Calculated properties

[PBE] Cu in Fm-3m: mean atomic volume = 12 A^3/atom [experiment: volume 11.50 Å³/atom (diffraction)]